Simulation summary

monoclinic Si3GeO8 (space group No. 5) was studied in DFT (PBEsol), where its mean atomic volume equals 14.7 Å³ per atom.

wurtzite MgO was studied in r2SCAN meta-GGA, where its mean atomic volume equals 11.8 Å³ per atom. In the lab, MgO (Fm-3m) shows a volume of 9.44 Å³/atom (diffraction).

tetragonal Ta2RuFePb4O12 (space group No. 139) was studied in DFT (PBEsol), where its mean atomic volume equals 12.7 Å³ per atom.

Within SevenNet-l3i5 (machine-learned potential), monoclinic PbAu2BaO4 (space group No. 12) is found to have a mean atomic volume of 20.1 Å³ per atom.

MgZnV2F10 (space group C2) was studied in r2SCAN meta-GGA, where its mean atomic volume equals 12.3 Å³ per atom.

CuPt-ordered AlGaAs2 (space group No. 160) was studied in DFT (PBEsol), where its mean atomic volume equals 23.0 Å³ per atom.

Within DFT (PBE), BaSrAu4O8 (space group I-4) is found to have a mean atomic volume of 15.3 Å³ per atom.

Within DFT (PBE), tetragonal Ga2AlBP4 (space group No. 111) is found to have a mean atomic volume of 18.4 Å³ per atom.